crystal  symmetry  system  functional  remark  result  observed
CsGaF₄  I4̄m2  -  revPBE  -  orientationally averaged effective hole mass (harmonic average) 6.294 mₑ  -
Mg₂Ti₃O₈  P6₃mc  -1.5% [0001] uniaxial strain  DFT (PBEsol)  -  cell volume per atom 10.8 Å^3/atom  -
ordered Sc₀.₅Ga₀.₅N  P3m1  -  DFT (PBE)  -  Hill shear modulus 58.48 GPa; Hill Young's modulus E_H 154.7 GPa; elastic stiffness constant C11 242.8 GPa; elastic stiffness constant C12 106.3 GPa; elastic stiffness constant C13 105.5 GPa  -
AuMn  Pm3̄m  -  DFT (PBEsol)  -  DOS near E_F (about ±0.4 eV) 0.591 states/eV per atom; largest normal-mode wavenumber at the simulation cell's Brillouin-zone center 197.0 1/cm; maximum spin magnetic moment on a single atom 3.752 Bohr magnetons  AuMn (phase not stated): ordered moment = 4.6 μB (for Mn, neutron diffraction)
InGa₂N₃  C222  -  PET-OMat-S+D3(BJ) (machine-learned potential)  -  ΔE_f -0.38 eV atom⁻¹  -
Co3Ni2Si10  I4/mmm  -  DFT (PBE)  -  DOS near E_F (about ±0.4 eV) 0.222 states/eV per atom  -
ordered Mg₀.₅Zn₀.₅Se  P3m1  +0.75% [112̄0] uniaxial strain  RPBE+D3  -  calculated bandgap energy 1.69 eV  -
ordered AlP₀.₇₅As₀.₂₅  I4̄2m  -  DFT (LDA)  -  ΔE_f -0.57 eV atom⁻¹  -
In3Hg5O4  Cm  -  DFT (PBEsol)  -  cell volume per atom 21.2 Å^3/atom  -
Ba₂PbTiO₆  Fm3̄m  -  DFT (PBE)  without LO-TO splitting  highest-frequency Γ mode without LO–TO splitting 693 1/cm  -
PbAs₂S₄  Pnma  -  DFT (PBE)  -  cell volume per atom 23.7 Å^3/atom  volume = 23.16 Å³/atom (diffraction)
Al₃As₂Sb  I4̄m2  Imm2-ordered  PBEsol+D3  doubtful: it includes the strain energy of another functional's geometry  E − E(I4̄m2 ordering) -0.085 meV/atom  -
TmLa  P6̄m2  shear strain of +2.25% between the [11̄00] and [112̄0] directions  MACE-MPA-0 (machine-learned potential)  -  elastic strain energy 0.658 meV/atom; shear stress 0.278 GPa  -
KHg₂  Imma  -2.4% [100] uniaxial strain  PET-MAD-S 1.6 (machine-learned potential)  -  elastic strain energy 0.995 meV/atom; σ (uniaxial, tension positive) -0.395 GPa  -
ordered AlTe₀.₅Se₀.₂₅S₀.₂₅  P3m1  lattice fixed to that of Ga₄Te₂SeS  PBEsol+D3  -  orientationally averaged effective hole mass (harmonic average) 0.258 mₑ  -
cubic perovskite rubidium calcium fluoride  -  -  DFT (r2SCAN)  -  calculated minimum direct energy gap 7.517 eV  band gap = 10.9 eV